Q: What does r2SCAN give for MoPoO5 in P21/c?
A: The compression modulus is 57 GPa.

Q: What does r2SCAN+rVV10 give for KNa2Sb in #225?
A: The volume per atom is 28 Å3/atom.

Q: What does r2SCAN give for Ti6CN3 in #11?
A: The volume per atom is 11 Å3/atom.

Q: What does PBEsol give for Ba2YBiO6 in #148?
A: The volume per atom is 16 Å3/atom.
In the lab, Ba2YBiO6 (Fm-3m) shows a volume of 15.73 Å³/atom (diffraction).

Task: estimate the r2SCAN result for Hf2As4O13 in P21.
Answer: compression modulus 29 GPa

Q: What does r2SCAN give for the (001) surface of Hf2ZrAlN in Cmcm?
A: The specific surface energy is 2.0 J/m^2.

Task: estimate the r2SCAN result for Y2In4O9 in #185.
Answer: volume per atom 14 Å3/atom

Task: estimate the r2SCAN+D4 result for Nb5Sb9Se20 in #1.
Answer: ΔEf -0.5 eV/atom

Task: estimate the r2SCAN result for Mo4Tc4Ge8Si8H in #1 (nonmagnetic calculation).
Answer: crystal density 7.40 g/cm^3, crystal binding energy relative to isolated atoms 4.97 eV/atom and DOS at the Fermi level 0.172 per eV per atom

Q: What does a learned potential, harmonic, on a structure that the potential relaxed and DFT didn't give for ZnBeS2 in #33?
A: The frequency of the softest zone-centre optic mode with a machine-learning interatomic potential (negative when imaginary) is 91 1/cm, the maximum phonon frequency at Γ from a machine-learned interatomic potential (no NAC) is 588 1/cm, the MLIP-predicted frequency of the softest cell-doubling mode (negative for an unstable mode) is 75 1/cm, the most negative phonon frequency (MLIP, 0 if no imaginary modes) is 0 1/cm, the highest phonon frequency from a machine-learned interatomic potential is 632 1/cm and the MLIP-predicted mean phonon wavenumber is 312 1/cm.

Task: estimate the r2SCAN result for NaSr4SnSe4 in #81.
Answer: net magnetization 0.0 μB per atom

Task: estimate the r2SCAN+rVV10 result for the (001) surface of Ac2IrN3 in Immm (another cut).
Answer: work function Φ 4.2 eV

Task: estimate the r2SCAN+rVV10 result for neutral V_Zn in Rb2CdZnH2Te2 in #11.
Answer: M_tot(with vacancy) − M_tot(pristine) 0.00 Bohr magnetons

Task: estimate the an optimally tuned hybrid (PBE-based) result for LiBiS2 in Cmme.
Answer: tuned fraction of short-range exact exchange 25.8 % and spread of the Wannier function used for tuning 2.14 Å²

Task: estimate the r2SCAN+rVV10 result for Zn4S3Cl2 in Cmc21.
Answer: net magnetization 0.0 μB per atom

Task: estimate the r2SCAN+rVV10 result for CaBi2O4 in #12.
Answer: crystal density 7.33 g/cm^3, energy relative to competing phases 24 meV per atom and crystal binding energy relative to isolated atoms 4.57 eV/atom

Q: What does r2SCAN+rVV10 give for SrY3Si4 in #59?
A: The energy relative to competing phases is 23 meV per atom and the DOS at the Fermi level is 0.45 per eV per atom.

Task: estimate the r2SCAN result for Cd4Ta2O9 in #9.
Answer: crystal density 8.32 g/cm^3, energy relative to competing phases 21 meV per atom and crystal binding energy relative to isolated atoms 5.20 eV/atom

Q: What does r2SCAN give for Ga7RhTi8O28 in #1?
A: The net magnetization is 0.0 μB per atom.

Task: estimate the r2SCAN result for MgPdSe2(101) in #131.
Answer: specific surface energy 0.4 J/m^2

Task: estimate the HSE06 result for MgGa3SnP5 in C2221.
Answer: theoretical Eg^dir 2.03 eV and theoretical band gap including spin-orbit coupling 2.01 eV

Task: estimate the r2SCAN result for BaCoIrAs2 in P4/nmm.
Answer: theoretical energy gap 0.0 eV

Q: What does r2SCAN give for La11Se8S8 in #81?
A: The volume per atom is 27 Å3/atom.

Task: estimate the B3LYP result for LaCu16Zn7AlGe7S32 in #8.
Answer: net magnetization 0.0 μB per atom